r²SCAN+rVV10 predicts that rhombohedral RbSbTe$_2$ [R-3m] has a modulus of rigidity of 17 GPa and an E of 44 GPa. DFT (r2SCAN) predicts that hexagonal TlPdEr [P-62m] has a modulus of rigidity of 33 GPa and an E of 88 GPa. DFT (r2SCAN) gives rock-salt aluminum nitride a modulus of rigidity of 240 GPa and an E of 558 GPa. Experiment gives AlN (P63mc) a shear modulus of 130 GPa (polycrystal, ultrasonic) and a Young's modulus of 308 GPa (ceramic, 298 K, dense). DFT (r2SCAN) predicts that monoclinic ZrYF$_7$ [P2$_1$] has a modulus of rigidity of 32 GPa and an E of 79 GPa. DFT (r2SCAN) predicts that orthorhombic Cu$_4$LaSr [Immm] has a modulus of rigidity of 17 GPa and an E of 47 GPa. DFT (r2SCAN) predicts that monoclinic MgAg$_2$SiSe$_2$S$_2$ [C2] has a modulus of rigidity of 16 GPa and an E of 45 GPa. DFT (r2SCAN) gives tetragonal AlPt$_8$ [I4/mmm] a modulus of rigidity of 77 GPa and an E of 210 GPa. DFT (PBEsol) predicts that BiInTe2 [R3m] has a modulus of rigidity of 15 GPa and an E of 39 GPa. r²SCAN+rVV10 predicts that monoclinic Cd$_3$Ag$_2$Cl$_8$ [C2/m] has a modulus of rigidity of 10 GPa and an E of 26 GPa. DFT (r2SCAN) predicts that LaAsTe [Pnma] has a modulus of rigidity of 37 GPa and an E of 92 GPa. DFT (r2SCAN) gives tetragonal CaGeN [P4/nmm] a modulus of rigidity of 57 GPa and an E of 140 GPa. DFT (r2SCAN) gives orthorhombic MoTaTe$_4$ [Pmn2$_1$] a modulus of rigidity of 18 GPa and an E of 47 GPa. r²SCAN+rVV10 gives Li6AuTl [R-3m] a modulus of rigidity of 10 GPa and an E of 28 GPa. DFT (r2SCAN) predicts that MgSb4Te7 [P-3m1] has a modulus of rigidity of 15 GPa and an E of 37 GPa. r²SCAN+rVV10 predicts that monoclinic Cs$_3$S$_2$H [P2$_1$/c] has a modulus of rigidity of 5 GPa and an E of 13 GPa. DFT (r2SCAN) gives orthorhombic Sc$_4$SrO$_6$ [Cmcm] a modulus of rigidity of 86 GPa and an E of 219 GPa. DFT (r2SCAN) predicts that orthorhombic PdGe$_2$ [Pnnm] has a modulus of rigidity of 47 GPa and an E of 125 GPa. DFT (r2SCAN) gives orthorhombic Ag$_2$GeTe$_2$S [Cmc2$_1$] a modulus of rigidity of 13 GPa and an E of 36 GPa. DFT (r2SCAN) gives monoclinic Zr$_2$Hf$_2$N$_3$ [C2/m] a modulus of rigidity of 118 GPa and an E of 300 GPa. r²SCAN+rVV10 gives monoclinic ZnCu$_2$SiSeS$_3$ [Cm] a modulus of rigidity of 36 GPa and an E of 95 GPa. DFT (r2SCAN) predicts that monoclinic Al$_{18}$Ni$_9$Mn$_8$Ti [C2/m] has a modulus of rigidity of 80 GPa and an E of 197 GPa. DFT (r2SCAN) gives monoclinic Ta$_3$AgO$_8$ [P2$_1$/c] a modulus of rigidity of 53 GPa and an E of 142 GPa. DFT (r2SCAN) predicts that tetragonal SnPt$_8$ [I4/mmm] has a modulus of rigidity of 57 GPa and an E of 160 GPa. DFT (r2SCAN) predicts that trigonal Y$_3$C$_2$ [P-3m1] has a modulus of rigidity of 29 GPa and an E of 74 GPa.